Calculated properties

We ran r2SCAN on K2AgTlI4 [P2/m] and found that its mean atomic volume is 40.5 Å^3/atom.
When HfS [P63/mmc] (on the lattice of TiS) is calculated with HSE06, the wavenumber of the lowest-lying optical phonon at the Brillouin zone centre (negative if imaginary) is 171.6 cm-1.
When Al3PAs2 [Imm2] is calculated with PET-OMat-S (machine-learned potential), the compression modulus is 72 GPa.
We ran SevenNet-l3i5 (machine-learned potential) on BaPbZnO2Br2 [Cm] and found that its mean atomic volume is 25.1 Å^3/atom.
When MgSc2HfO6 [R-3] is calculated with HSE06, the calculated E_g (direct) is 6.529 eV.
When AgIn2AsS2 [I-4m2] is calculated with PBEsol, the G_Hill is 18.66 GPa, the modulus of elasticity (Hill average) is 50.71 GPa, the C11 is 95.71 GPa, the C12 is 35.00 GPa, the C13 is 51.30 GPa and the C33 is 72.47 GPa.
When Ba3GaO4F [I4/mcm] is calculated with optB88-vdW (remark: doubtful: it includes the strain energy of another functional's geometry), the ΔH_f is -3.02 eV/atom.
When HgZn2S2Te [P3m1] is calculated with PBEsol, the wavenumber of the lowest-lying optical phonon at the Brillouin zone centre (negative if imaginary) is 31.41 cm-1, the directionally averaged lattice thermal conductivity κ_L at 300 K is 2.490 W/m·K, the lattice contribution to the thermal conductivity normal to the c axis at 300 K is 2.834 W/m·K and the lattice thermal conductivity (κ_xx + κ_yy + κ_zz)/3 at 300 K with one isotope per element is 2.527 W/m·K.
When PbMg2H6 [P4/mmm] is calculated with HSE06 (remark: without LO-TO splitting), the maximum zone-center phonon frequency (no LO-TO splitting) is 1756 cm-1.
We ran PBEsol on GaAlN2 [R3m] and found that its mean atomic volume is 10.9 Å^3/atom.
We ran PBEsol on Ba2SrCaC4O12 [Pm] (remark: doubtful) and found that its electron effective mass is 1.59 m_0.
When K2BaSrSb2 [P-4m2] is calculated with SCAN+rVV10, the direction-averaged hole mass m_h (harmonic mean) is 1.177 m_0.
When silver bromide (AgBr) [P42/mnm] is calculated with PBEsol, the mean atomic volume is 30.4 Å^3/atom. In the lab, AgBr (Fm-3m) shows a volume of 24.07 Å³/atom (diffraction).
When WC-type ruthenium monoboride (+1% isotropic strain within the (10-10) plane) is calculated with AM05, the mean atomic volume is 10.0 Å^3/atom.
We ran PBEsol on SrLaZn2Sb2 [P-3m1] and found that its electrical resistivity at 300 K is 59.5 μΩ·cm.
We ran WC on full-Heusler TiCo2Ga (+1.5% isotropic strain within the (001) plane) and found that its total magnetic moment per atom is 0.24 μ_B/atom. In experiments on unstrained TiCo2Ga (L2_1, Fm-3m), the saturation moment per atom is 0.2 μB.
When SrCa2Te3 [P-3m1] is calculated with r2SCAN+D3(BJ), the calculated energy band gap is 2.03 eV.
When Ag4S3O3 [P1] (+1% isotropic strain within the (100) plane) is calculated with r2SCAN, the longest Ag bond length in the first coordination shell is 2.356 Å and the strain component in the direction normal to (100) is -1.837 %.
When Ti2TaCu6 [P6/mmm] is calculated with PET-MAD-S 1.6 (machine-learned potential), the compression modulus is 138 GPa.
When LaTi2Ir2 [I4/mmm] is calculated with WC, the ΔH_f is -0.76 eV/atom.
When Cu3Sn [P63/mmc] (+1% isotropic strain within the (0001) plane) is calculated with HSE06, the DOS near E_F (about ±0.2 eV) is 0.207 states/eV per atom, the E_strained − E_unstrained is 1.697 meV per atom and the ⟨σ_∥⟩ (tension positive) is 1.854 GPa.
When rutile SnO2 [P42/mnm] (+3.6% biaxial strain in the (110) plane) is calculated with rigid-ion Morse (force field), the mean atomic volume is 12.7 Å^3/atom. In the lab, unstrained SnO2 (P42/mnm) shows a volume of 11.92 Å³/atom (diffraction).
When SrSnWO6 [P312] is calculated with r2SCAN, the wavenumber of the lowest-lying optical phonon at the Brillouin zone centre (negative if imaginary) is 75.63 cm-1, the relative permittivity ε_r (electronic contribution, averaged over directions) is 3.851, the directionally averaged long-wavelength refractive index is 1.962 and the Δn (n_e − n_o) is -0.295.
We ran PBEsol on SrPtSb2 [Cmmm] and found that its compression modulus is 62 GPa.